K2 Li2 S1 Se1 (#99), neutral Li vacancy, 24-atom cell
functional: AM05
calculated widest DOS gap near the Fermi level EF: 2.858 eV
calculated HOMO-LUMO gap: 0.000 eV

Cd1 Cu2 S4 Si1 (#31), Ca atom occupying a Cd lattice site, 1 in 4
functional: DD-r2SCANH
calculated widest DOS gap near the Fermi level EF: 2.649 eV
calculated HOMO-LUMO gap: 2.649 eV
experiment: undoped Cd1 Cu2 S4 Si1 (orthorhombic, Pmn21): band gap = 2.45 eV

InAl3P4 (R3m), Ti substituting for In, 1 in 4
functional: HSE06 hybrid DFT
calculated widest DOS gap near the Fermi level EF: 1.248 eV
calculated HOMO-LUMO gap: 0.000 eV
total spin magnetic moment of the cell: 1 μ_B
maximum site-projected spin moment: 0.789 μ_B

Cr2 O7 Si2 (#12)
functional: r2SCANh
remark: not the ground state
calculated widest DOS gap near the Fermi level EF: 3.560 eV
calculated HOMO-LUMO gap: 3.560 eV
maximum site-projected spin moment: 2.619 μ_B

Al5 As2 Ga1 P4 (#156), Pb atom occupying a Ga lattice site, 1 in 4
functional: HSE06 hybrid DFT
calculated widest DOS gap near the Fermi level EF: 1.085 eV
calculated HOMO-LUMO gap: 0.000 eV

Cu1 La3 Se7 Sn1 (#173), Br atom occupying a Se lattice site (site 1 of 3), 1 in 14
functional: r2SCAN meta-GGA
calculated widest DOS gap near the Fermi level EF: 0.601 eV
calculated HOMO-LUMO gap: 0.288 eV

tetragonal lead titanate (#99), Ge atom occupying an O lattice site (1-fold site), 1 in 18
functional: DSH
calculated widest DOS gap near the Fermi level EF: 1.287 eV
calculated HOMO-LUMO gap: 1.287 eV
total spin magnetic moment of the cell: 2 μ_B
maximum site-projected spin moment: 0.521 μ_B

β-tellurium trioxide, Se atom occupying a Te lattice site, 1 in 8
functional: GGA-PBEsol
calculated widest DOS gap near the Fermi level EF: 1.152 eV
calculated HOMO-LUMO gap: 1.152 eV
experiment: undoped TeO3 (VF3-type rhombohedral (phase I, beta-TeO3), R-3c): band gap = 3.25 eV (powder)

Cu1 N2 P1 (#122), Co atom occupying a P lattice site, 1 in 8
functional: r2SCAN meta-GGA
calculated widest DOS gap near the Fermi level EF: 1.794 eV
calculated HOMO-LUMO gap: 0.181 eV

β-bismuth monoiodide, neutral I vacancy (site 1 of 2), 24-atom cell
functional: HSEsol
remark: doubtful
calculated widest DOS gap near the Fermi level EF: 0.609 eV
calculated HOMO-LUMO gap: 0.609 eV
experiment: BiI (C2/m): band gap = 0.14 eV (ARPES on cleaved)

Ba1 Ga4 O7 (#31), Ge atom occupying a Ga lattice site (site 1 of 2), 6.25% Ge
functional: DFT-LDA
calculated widest DOS gap near the Fermi level EF: 2.525 eV
calculated HOMO-LUMO gap: 0.000 eV

chromium disilicide (#70), neutral Si on the Cr site, 36-atom cell
functional: HSE06 hybrid DFT
calculated widest DOS gap near the Fermi level EF: 0.282 eV
calculated HOMO-LUMO gap: 0.282 eV
experiment: undoped CrSi2 (phase not stated): band gap = 0.3 eV (single crystal, thermal gap from resistivity slope, high-temperature resistivity)

Cr3 Fe1 Mn2 O8 (#166), neutral Fe on the Cr site, 28-atom cell
functional: HSE06 hybrid DFT
calculated widest DOS gap near the Fermi level EF: 2.132 eV
calculated HOMO-LUMO gap: 2.132 eV
total spin magnetic moment of the cell: 10 μ_B
maximum site-projected spin moment: 4.167 μ_B

Ga2 S2 Te1 (#109)
functional: optB88-vdW
calculated widest DOS gap near the Fermi level EF: 2.075 eV
calculated HOMO-LUMO gap: 2.075 eV

germanium monoxide, P atom occupying an O lattice site in a sheet, 1 in 16
functional: r2SCAN+rVV10
calculated widest DOS gap near the Fermi level EF: 2.239 eV
calculated HOMO-LUMO gap: 0.000 eV

Br1 Cl2 Mn1 Rb1 (#140)
functional: optB88-vdW
calculated widest DOS gap near the Fermi level EF: 2.277 eV
calculated HOMO-LUMO gap: 2.277 eV

ordered Ga0.4Al0.6N (#139), In atom occupying an Al lattice site (site 1 of 2), 1 in 15
functional: HSE06 hybrid DFT
calculated widest DOS gap near the Fermi level EF: 3.177 eV
calculated HOMO-LUMO gap: 3.177 eV
experiment: Ga0.4Al0.6N (alloy, wurtzite, P63mc): band gap = 4.72 eV (film, 295 K, optical transmission)

Al2 O7 Sm2 Sr1 (#139)
functional: HISS
calculated widest DOS gap near the Fermi level EF: 4.370 eV
calculated HOMO-LUMO gap: 4.370 eV
maximum site-projected spin moment: 4.877 μ_B

As4 In7 P1 Sb2 (#1), neutral P on the As site (site 4 of 4), 28-atom cell
functional: PBE0
remark: doubtful
calculated widest DOS gap near the Fermi level EF: 0.204 eV
calculated HOMO-LUMO gap: 0.204 eV

Cr5 K1 Se8 (#12), neutral Cr vacancy (site 3 of 3), 28-atom cell
functional: r2SCAN meta-GGA
calculated widest DOS gap near the Fermi level EF: 0.255 eV
calculated HOMO-LUMO gap: 0.000 eV

Al2 Se4 Sr1 (#66), Sn atom occupying an Al lattice site, 1 in 16
functional: HSE06 hybrid DFT
calculated widest DOS gap near the Fermi level EF: 1.671 eV
calculated HOMO-LUMO gap: 0.853 eV
total spin magnetic moment of the cell: 1 μ_B
maximum site-projected spin moment: 0.202 μ_B

chalcopyrite MgSiP2 (I-42d), Bi substituting for Si, 1 in 10
functional: HSE06 hybrid DFT
calculated widest DOS gap near the Fermi level EF: 1.024 eV
calculated HOMO-LUMO gap: 0.421 eV
total spin magnetic moment of the cell: 1 μ_B
maximum site-projected spin moment: 0.112 μ_B
experiment: undoped MgSiP2 (chalcopyrite, I-42d): band gap = 2.03 eV

Cd1 Mg2 Se5 Zn2 (#44)
functional: mBJ
calculated widest DOS gap near the Fermi level EF: 2.750 eV
calculated HOMO-LUMO gap: 2.750 eV

LaVO4 (P21/c), Nb substituting for V, 1 in 4
functional: GGA-PBEsol
calculated widest DOS gap near the Fermi level EF: 3.496 eV
calculated HOMO-LUMO gap: 3.496 eV
experiment: undoped LaVO4 (monoclinic monazite, P21/c): band gap = 3.4 eV (powder, 300 K, diffuse reflectance)